Task: estimate the PBE result for CuAg2TeS3Cl [Cm].
Answer: ρ 4.671 g cm⁻³, average nearest-neighbor distance 2.391 Å, lattice parameter a 8.757 Å, lattice parameter b 7.505 Å, cell length c 5.860 Å and conventional unit-cell parameter β 96.16 °

Q: What does PBEsol give for FeCo3 [Fm-3m]?
A: The ρ is 9.005 g cm⁻³, the average nearest-neighbor distance is 2.406 Å, the lattice parameter a is 5.557 Å, the average distance from Fe to its 8 nearest neighbors is 2.406 Å and the average distance from Co to its 8 nearest neighbors is 2.406 Å.

Q: What does PBEsol give for rock-salt titanium monocarbide [Fm-3m]?
A: The ρ is 5.021 g cm⁻³, the average nearest-neighbor distance is 2.147 Å and the average distance from C to its 6 nearest neighbors is 2.147 Å.
Experimentally, it has a density of 4.94 g/cm³ (theoretical density).

Q: What does PBE give for Rb2Sn2O3 [R-3m]?
A: The ρ is 4.398 g cm⁻³, the average nearest-neighbor distance is 2.380 Å, the lattice parameter a is 6.238 Å, the cell length c is 15.34 Å and the average distance from Rb to its 6 nearest neighbors is 3.123 Å.
Measurements on Rb2Sn2O3 (R-3m) find a = 6.086, c = 15.101 Å (diffraction).

Q: What does r2SCAN+D3(BJ) give for ZrCl4 [P2/c]?
A: The ρ is 2.837 g cm⁻³, the lattice parameter a is 6.311 Å, the lattice parameter b is 7.351 Å, the cell length c is 6.220 Å, the conventional unit-cell parameter β is 109.1 ° and the average distance from Zr to its 6 nearest neighbors is 2.498 Å.
Experiment gives it a density of 2.8 g/cm³ (298 K) and a = 6.361, b = 7.407, c = 6.256 Å (X-ray diffraction, on the paper's own axes).

Q: What does PBE give for Al2InGa3N6 [C2/m]?
A: The ρ is 6.456 g cm⁻³, the average nearest-neighbor distance is 2.067 Å, the lattice parameter a is 5.258 Å, the lattice parameter b is 9.148 Å, the cell length c is 5.238 Å and the conventional unit-cell parameter β is 109.4 °.

Task: estimate the PBEsol result for Be2Zn4TeS2Se3 [Cm].
Answer: ρ 4.830 g cm⁻³, average nearest-neighbor distance 2.278 Å, lattice parameter a 16.74 Å, lattice parameter b 3.854 Å, cell length c 7.764 Å and conventional unit-cell parameter β 103.7 °

Task: estimate the PBE result for Zn4Sn3GeO12 [Cm].
Answer: ρ 4.433 g cm⁻³, average nearest-neighbor distance 1.919 Å, lattice parameter a 14.89 Å, lattice parameter b 5.953 Å, cell length c 10.34 Å and conventional unit-cell parameter β 133.9 °